In2NP (P-6m2) by rVV10 => calculated density 5.083 g/cc, average nearest-neighbor distance 2.351 Å, cell length a 4.072 Å, c-axis length 6.249 Å, average In-site bond length (3 nearest neighbors) 2.351 Å
TiWO4 (Cmmm, No. 65) by PBE => calculated density 7.412 g/cc, average nearest-neighbor distance 1.989 Å, cell length a 6.676 Å, unit cell dimension b 6.918 Å, c-axis length 2.869 Å, average Ti-site bond length (6 nearest neighbors) 1.996 Å
CsTlF3 (Fm-3m, No. 225), -0.8% biaxial strain in the (110) plane by PBE => calculated density 5.718 g/cc, average nearest-neighbor distance 2.486 Å, shortest F–X distance (X in the first shell) 2.196 Å, largest F–ligand distance in the first coordination shell 2.205 Å, relative change in the (110) interplanar spacing 0.886 %
Ce3Sn (Pm-3m, No. 221) by PBEsol => calculated density 8.720 g/cc, average nearest-neighbor distance 3.311 Å, cell length a 4.682 Å, average Sn-site bond length (12 nearest neighbors) 3.311 Å; vs experiment: a = 4.927 Å (diffraction)
AuPTe2O8 (P2) by PBEsol => calculated density 5.493 g/cc, average nearest-neighbor distance 1.790 Å, cell length a 5.297 Å, unit cell dimension b 6.184 Å, c-axis length 5.640 Å, angle β between the conventional lattice vectors a and c 90.42 deg
Ir4NiSi10 (I4/m, No. 87) by PBEsol => calculated density 8.312 g/cc, average nearest-neighbor distance 2.389 Å, cell length a 8.865 Å, c-axis length 5.635 Å, average Ir-site bond length (8 nearest neighbors) 2.454 Å
Ge5Sn (P-62m, No. 189) by PBE => calculated density 5.176 g/cc, average nearest-neighbor distance 2.528 Å, cell length a 7.217 Å, c-axis length 6.853 Å, average Sn-site bond length (4 nearest neighbors) 2.713 Å
CaBe2N2 (P-3m1, No. 164) by PBEsol => calculated density 3.169 g/cc, average nearest-neighbor distance 1.879 Å, cell length a 3.074 Å, c-axis length 5.513 Å, average Ca-site bond length (6 nearest neighbors) 2.418 Å
Tl2Ga2Se3Te (P3m1) by PBE+D3(BJ) => calculated density 6.621 g/cc, average nearest-neighbor distance 2.641 Å, cell length a 4.040 Å, c-axis length 16.19 Å, average Tl-site bond length (4 nearest neighbors) 2.704 Å
VAlO3 (R3c), spins alternating (0001) planes by PBE => calculated density 4.409 g/cc, average nearest-neighbor distance 1.899 Å
cubic perovskite BaPbO3 by PBE => calculated density 7.957 g/cc, average nearest-neighbor distance 2.351 Å, cell length a 4.343 Å, average Pb-site bond length (6 nearest neighbors) 2.171 Å; vs experiment: density 8.3 g/cm³ (perovskite), a = 4.273 Å (cubic perovskite)
Li2CuSb (F-43m) by r²SCAN => calculated density 5.290 g/cc, average nearest-neighbor distance 2.728 Å, cell length a 6.300 Å, average Cu-site bond length (8 nearest neighbors) 2.728 Å
Fe3Pt2Pd3 (P-4m2) by PBE => calculated density 12.68 g/cc, average nearest-neighbor distance 2.707 Å, cell length a 3.850 Å, c-axis length 7.752 Å, average Pd-site bond length (12 nearest neighbors) 2.732 Å
TaNb2C3 (Immm, No. 71) by r²SCAN => calculated density 9.938 g/cc, average nearest-neighbor distance 2.230 Å, cell length a 3.166 Å, unit cell dimension b 4.476 Å, c-axis length 9.501 Å, average C-site bond length (6 nearest neighbors) 2.239 Å
InGa2NAs2 (P3m1, No. 156) by PBE => calculated density 5.414 g/cc, average nearest-neighbor distance 2.322 Å, cell length a 3.892 Å, c-axis length 9.775 Å, average N-site bond length (4 nearest neighbors) 2.265 Å
OsRh3B8 (Amm2, No. 38) by LDA => calculated density 9.124 g/cc, average nearest-neighbor distance 1.901 Å, cell length a 4.612 Å, unit cell dimension b 5.794 Å, c-axis length 7.975 Å, average Rh-site bond length (8 nearest neighbors) 2.186 Å
AlS (P63mc) by PBE+D3(BJ) => calculated density 2.289 g/cc, average nearest-neighbor distance 2.310 Å, cell length a 3.544 Å, c-axis length 31.50 Å, average Al-site bond length (4 nearest neighbors) 2.377 Å
ZrNbHf2Si4 (Pmmm, No. 47) by PBEsol => calculated density 8.116 g/cc, average nearest-neighbor distance 2.668 Å, cell length a 3.778 Å, unit cell dimension b 4.652 Å, c-axis length 7.606 Å, average Hf-site bond length (12 nearest neighbors) 2.894 Å
TaMo5 (P2/m, No. 10) by PBEsol => calculated density 11.65 g/cc, average nearest-neighbor distance 2.703 Å, cell length a 2.737 Å, unit cell dimension b 4.449 Å, c-axis length 7.733 Å, angle β between the conventional lattice vectors a and c 90.00 deg
LuAgSeTe (R3m, No. 160) by PBE+D3(BJ) => calculated density 8.200 g/cc, average nearest-neighbor distance 2.864 Å, cell length a 4.164 Å, c-axis length 19.80 Å, average Lu-site bond length (6 nearest neighbors) 2.909 Å
In2CeAs2 (P-3m1, No. 164) by PBE => calculated density 6.419 g/cc, average nearest-neighbor distance 2.871 Å, cell length a 4.893 Å, average In-site bond length (7 nearest neighbors) 3.145 Å
beta-CuPd by PBE => calculated density 10.30 g/cc, average nearest-neighbor distance 2.611 Å, cell length a 3.015 Å, average Cu-site bond length (8 nearest neighbors) 2.611 Å; vs experiment: a = 2.99 Å (CsCl type)
Ge3Sn3N8 (P-6, No. 174) by PBE => calculated density 5.538 g/cc, average nearest-neighbor distance 1.914 Å, cell length a 8.512 Å, c-axis length 3.279 Å, average Sn-site bond length (4 nearest neighbors) 2.044 Å
Pt4S5Se3 (Cm, No. 8) by PBEsol => calculated density 7.542 g/cc, average nearest-neighbor distance 2.402 Å, cell length a 12.20 Å, unit cell dimension b 7.308 Å, c-axis length 7.037 Å, angle β between the conventional lattice vectors a and c 124.2 deg
HfMoV2O8 (P2, No. 3) by PBEsol => calculated density 5.859 g/cc, average nearest-neighbor distance 1.938 Å, cell length a 5.430 Å, unit cell dimension b 5.430 Å, c-axis length 5.547 Å, angle β between the conventional lattice vectors a and c 119.1 deg
α-MoO3 by rVV10 => calculated density 4.624 g/cc, average nearest-neighbor distance 1.777 Å, cell length a 14.11 Å, unit cell dimension b 3.715 Å, c-axis length 3.944 Å, closest interatomic contact involving molybdenum 1.691 Å; vs experiment: density 4.696 g/cm³ (299 K), a = 13.864, b = 3.698, c = 3.958 Å (powder X-ray diffraction, on the paper's own axes)
MgSnS2 (P4mm) by rev-vdW-DF2 => calculated density 3.521 g/cc, average nearest-neighbor distance 2.552 Å, cell length a 4.908 Å, c-axis length 4.055 Å, average S-site bond length (4 nearest neighbors) 2.634 Å
Al5GaN4As2 (P31m, No. 157) by PBEsol => calculated density 4.057 g/cc, average nearest-neighbor distance 1.989 Å, cell length a 5.926 Å, c-axis length 5.525 Å, first-shell ⟨d⟩ at the Al site 2.021 Å
Pd2Ni3 (Immm, No. 71), spins alternating (110) planes by PBE => calculated density 10.09 g/cc, average nearest-neighbor distance 2.502 Å
NiCoSi2 (P4/mmm, No. 123) by PBEsol => calculated density 6.767 g/cc, average nearest-neighbor distance 2.393 Å, cell length a 2.774 Å, c-axis length 5.541 Å, average Ni-site bond length (14 nearest neighbors) 2.570 Å
BaSrHfPbO6 (F-43m, No. 216) by PBE => calculated density 7.702 g/cc, average nearest-neighbor distance 2.267 Å, cell length a 8.478 Å, average Pb-site bond length (6 nearest neighbors) 2.166 Å
Sc2BN3 (P6_3mc, No. 186) by r²SCAN => calculated density 3.312 g/cc, average nearest-neighbor distance 1.828 Å, cell length a 3.318 Å, c-axis length 15.01 Å, average Sc-site bond length (4 nearest neighbors) 2.056 Å